Crystal	Space group	Case	experiment	Method	Mean atomic volume [A^3/atom]
baddeleyite-type NbNO	P2$_{1}$/c	-3% uniaxial strain along [001]	unstrained NbNO (P21/c): volume 10.65 Å³/atom (diffraction)	PET-MAD-S 1.6 (machine-learned potential)	11
Cr$_{2}$ZrCN$_{2}$	I4mm	-2.4% biaxial strain in the (001) plane	-	PET-OMat-S (machine-learned potential)	10
WNbO4	P-6m2	-	-	PBE+D3(BJ)	12
ordered Al$_{0.75}$In$_{0.25}$N	P$\bar{4}$3m	P-42m order	-	PBE	12